DFT results

Compound; Symmetry; Method; V/N [Å^3/atom]; measured
Hf2TaGe4Si2; C222; PBEsol; 16.3; -
TaRe2; I4/mmm; PET-MAD-S 1.6 (machine-learned potential); 15.7; -
low cristobalite (silica); -; BKS (force field); 13.2; volume 14.11 Å³/atom (10 K, diffraction)
Si4Ge3C; P-43m; PW91; 18.6; -
Mg2ZnO3; Immm; rigid-ion Morse (force field); 9.4; -
LaSiGeTaO8; I-4m2; PBEsol; 12.3; -
Ni2SeS; P-6m2; PBE; 14.5; -
PdNiGe2; Pmc21; MACE-MPA-0 (machine-learned potential); 15.1; -
Sc2GaAlO6; R3; MACE-MPA-0 (machine-learned potential); 10.5; -
Tl9SbAs2S9; P3m1; MACE-MPA-0 (machine-learned potential); 29.2; -
SnGe2Si3C6; P-62m; GFN1-xTB (tight binding); 17.8; -
SnGeO4; P2/c; rigid-ion Morse (force field); 10.5; -
LaAgO2; P63/mmc; MACE-MPA-0+D3(BJ) (machine-learned potential); 19.6; -
TaW2NbC3; Cm; r2SCAN; 11.8; -
Pb3As2O8; C2; PBEsol; 15.2; Pb3As2O8 (P21/c): volume 15.04 Å³/atom (diffraction)
ZrTi3S4O4; Cm; PBEsol; 19.1; -
calcium triphosphide (CaP3); C2/m; r2SCAN; 20.3; -
Co5NiP3; Amm2; PET-OMat-S (machine-learned potential); 10.7; -
Sn4SeS7; P3m1; PBE+D3(BJ); 22.9; -
MoWO6; P-1; PBE+rVV10L+U; 13.4; -
BiSbTe3; P2/m; PBE+D3(BJ); 33.0; -
potassium (K); Im-3m; PET-OMat-S (machine-learned potential); 72.9; volume 75.62 Å³/atom (diffraction)
CdHgZnTe3; Imm2; Stillinger-Weber (force field); 31.9; -
Mn2ZnAl; P4/mmm; PBEsol; 12.7; -